Computed values

| crystal | space group | system | theory | remark | result | experiment |
|---|---|---|---|---|---|---|
| Cd2MnNiS4 | P3m1 | 2 + 2 superlattice | PBE | - | mean atomic volume 22.4 Å3/atom | - |
| IrNiPtCu3 | P3m1 | (1+1) SL | AM05 | - | net spin moment 0.17 μB/atom | - |
| ordered AlP0.5As0.5 | R3m | - | GFN1-xTB (tight binding) | - | mean atomic volume 21.4 Å3/atom | - |
| Sb2SeTe2 | - | atomically thin sheet | HSE06 | - | computed band-gap energy 1.14 eV | - |
| CuAu-ordered GaAs0.5P0.5 | - | (1+1) SL | PET-OMAD-S (machine-learned potential) | - | mean atomic volume 21.4 Å3/atom | - |
| SnBiSbTe4 | - | sheet, two layers, turned 180°, Te over a deeper Te | rev-vdW-DF2 | - | CBM depth below vacuum 4.53 eV | - |
| ordered Sn0.5Si0.25Ge0.25C | P3m1 | (2+2) SL | PBEsol+D3(BJ) | - | CBM effective mass 0.34 m0 | - |
| elemental tin | P63/mmc | - | PBEsol | - | mean atomic volume 26.3 Å3/atom | Sn (I41/amd): volume = 27.05 Å³/atom (diffraction) |
| HfSeTe | - | atomically thin sheet, bilayer, 180° twist, Te on top of Se | PBE+D3(BJ) | - | mean density of states in a window of roughly ±0.2 eV centred on EF 0.211 states/eV per atom; interlayer binding energy of the bilayer 0.291 J/m^2 | - |
| MoSeTe | - | atomically thin sheet, bilayer, 180° twist, Te on top of Mo | HSE06 | doubtful | CBM depth below vacuum 4.72 eV | - |
| ordered GaAl0.5In0.5O3 | Cm | (1+1) SL | SevenNet-l3i5 (machine-learned potential) | - | ΔEf -2.04 eV atom⁻¹ | - |
| diamond cubic elemental silicon | Fd-3m | - | Tersoff (force field) | - | mean atomic volume 20.0 Å3/atom | volume = 20.02 Å³/atom (298 K, diffraction) |
| 2H-copper scandium oxide | - | - | GW (G₀W₀@PBE) | - | computed band-gap energy 3.49 eV | CuScO2 (phase not stated): optical gap = 3.3 eV |
| cubic Laves phase SrPd2 | Fd-3m | - | vdW-DF2 | - | computed band-gap energy 0.00 eV | - |
| EuCd2SbAs | P-3m1 | (2+2) SL | RPBE | - | net spin moment 1.40 μB/atom | - |
| ordered InP0.5Sb0.25As0.25 | Pmm2 | (1+1) SL | PBEsol | - | D_calc 5.274 g/cm3; nearest-neighbor distance averaged over all atoms 2.608 angstrom; length of lattice vector a 4.301 angstrom; cell parameter along the b axis 8.626 angstrom; c lattice constant 6.092 angstrom; average distance from As to its 4 nearest neighbors 2.627 angstrom | - |
| indium(II) telluride | - | atomically thin sheet, bilayer, parallel stacking, Te over Te | PBE+D3(BJ) | - | VBM depth below vacuum 5.18 eV | - |
| ordered Mg0.5Cd0.5SiAsP | C2 | (1+1) SL | r2SCAN | - | CBM effective mass 0.42 m0 | - |
| InGaTe2 | - | sheet | vdW-DF-cx | doubtful: it includes the strain energy of another functional's geometry | ΔEf -0.24 eV atom⁻¹ | - |
| hexagonal ferrous telluride | - | - | PBE | - | net spin moment 0.74 μB/atom | - |
| Co2AgPd | P-6m2 | 3 + 3 superlattice | PBE | - | D_calc 9.870 g/cm3; nearest-neighbor distance averaged over all atoms 2.659 angstrom; length of lattice vector a 2.705 angstrom; c lattice constant 26.45 angstrom; average distance from Ag to its 12 nearest neighbors 2.740 angstrom; average distance from Pd to its 12 nearest neighbors 2.668 angstrom | - |
| ZrTe2 | - | sheet | PBE+D3(BJ) | - | ΔEf -0.73 eV atom⁻¹ | - |
| SnSSe | - | atomically thin sheet, bilayer, 180° twist, S on top of Se | LDA | doubtful | VBM depth below vacuum 5.77 eV | - |
| In2IBr | Amm2 | 3 + 3 superlattice | PET-OMat-S+D3(BJ) (machine-learned potential) | - | ΔEf -0.78 eV atom⁻¹ | - |
| FeWSi2 | Amm2 | - | PBEsol | - | net spin moment 0.22 μB/atom | - |
| ordered Sr0.5Ca0.5 | P4/mmm | (1+1) SL | PBEsol | - | mean atomic volume 46.3 Å3/atom | - |
| TaVNb2As2P2 | Pmm2 | 1 + 1 superlattice | PW91 | doubtful: it includes the strain energy of another functional's geometry | ΔEf -0.75 eV atom⁻¹ | - |
| ordered Ba1.5Sr0.5Sb | Immm | - | optB88-vdW | - | compression modulus 27 GPa | - |
| Pb5SnSe6 | C2/m | - | PBE | doubtful: it includes the strain energy of another functional's geometry | ΔEf -0.54 eV atom⁻¹ | - |
| InGaSeS | Pm | 3 + 3 superlattice | r2SCAN | doubtful: it includes the strain energy of another functional's geometry | ΔEf -0.62 eV atom⁻¹ | - |
| ordered InTe0.5Se0.5 | - | atomically thin sheet, bilayer, 180° twist, Se on top of In | HSE06 | - | computed lowest direct band-gap energy E_dir 1.590 eV | - |
| fcc elemental lithium | - | - | CHGNet 0.3.0 (machine-learned potential) | - | mean atomic volume 20.6 Å3/atom | volume = 21.35 Å³/atom (diffraction) |